ZrRhP (Pnma) | r²SCAN+rVV10 | bulk modulus 215 GPa
orthorhombic La4Sb3O4 (Amm2) | r²SCAN+rVV10 | energy of formation -2.7 eV per atom
(101)-oriented orthorhombic PtCa2N2 surface (Immm) | r2SCAN | work function 1.9 eV
ZnIn2Se4 (I-4) | r²SCAN+rVV10 | volume 27 Å³ per atom [lab value: volume 26.60 Å³/atom (diffraction)]
orthorhombic SnCd2O4 (Pbam) | r²SCAN+rVV10 | density 7.70 g/cm³ | energy above competing phases -18 meV/atom | cohesive energy 4.12 eV/atom
cubic Mg32Se31 (Pm-3m), no spin | r²SCAN+rVV10 | density 4.16 g/cm³ | cohesive energy 3.68 eV/atom
rock-salt TiN (Fm-3m), (100) surface | r2SCAN | adsorption energy of OH by r2SCAN -0.92 eV
orthorhombic GaMg2SbN4 (Pmn21), cobalt interstitial (Co(i)) | r²SCAN, against HSE06's band edges | defect's donor level, below the conduction-band bottom 0.01 eV | defect's deepest level, from the nearer band edge 1.23 eV
trigonal PdBa2K (P-3m1) | r²SCAN+rVV10 | bulk modulus 9 GPa
Heusler InZrAu2 | PBEsol | shear modulus 29 GPa | Young's modulus 82 GPa
Ba3In2O6 (I4/mmm), (001) surface | the study of adsorption in HSE06 (starting from r²SCAN+rVV10's structures) | adsorption energy of CO by HSE06 -0.59 eV
antiperovskite SnCa3O (Pm-3m), no spin | r²SCAN+rVV10 | energy of formation -1.8 eV per atom
4H-Ag (P63/mmc) | r2SCAN | shear modulus 29 GPa | Young's modulus 80 GPa [lab value: Ag (Fm-3m): shear modulus 30.3 GPa (293 K, isotropic aggregate), Young's modulus 83 GPa (polycrystal, annealed, commercial purity)]
tetragonal MgAg2GeO4 (I-4), hydrogen interstitial (H(i)) | a hydrogen-like model (on r²SCAN's band mass) (remark: a hydrogen-like estimate) | defect's donor level, below the conduction-band bottom 0.05 eV | defect's deepest level, from the nearer band edge 0.05 eV
Cu2CoTeO6 (I212121) | r²SCAN+U | calculated least direct gap 1.35 eV | calculated band gap with spin-orbit coupling 1.28 eV
monoclinic Ga2Sr3O6 (P21/c) | HSE06 | volume 17 Å³ per atom
tetragonal Ag2SeF6 (P42/mnm) | r²SCAN+rVV10 | net moment 0.0 μB per atom
orthorhombic InF (Pbcm) | r²SCAN+rVV10 | energy of formation -1.9 eV per atom
monoclinic AuBi7Ge8Te20 (Cm) | r²SCAN+rVV10 | net moment 0.0 μB per atom
(110)-oriented tetragonal Cu2PdTi2 surface (P4/nmm) | the study of adsorption in HSE06 (starting from r²SCAN's structures) | adsorption energy of Cl by HSE06 -2.304 eV
CaPt6B4 (P-3m1) | r2SCAN | net moment 0.0 μB per atom
monoclinic ZnMg5O6 (C2/m) | HSE06 | complexity factor of the electrons in HSE06 1 | electron mass in HSE06, in the lightest direction 0.35 mₑ | electron mass in HSE06, in the heaviest direction 0.36 mₑ | assured complexity factor of the electrons in HSE06 1 | assured density-of-states mass of the electrons in HSE06 0.35 mₑ | least vertical distance from the electrons' band to the next, near its edge, in HSE06, up to 5 eV 3.46 eV
orthorhombic Bi2SiO5 (Cmc21) | HSE06 | volume 14 Å³ per atom
rhombohedral CaCN2 (R-3m) | a hybrid's calculation of manganese's light (HSE06 ΔSCF on r²SCAN+U's structure, scaled to measurement) | energy of Mn²⁺'s emission 1.879 eV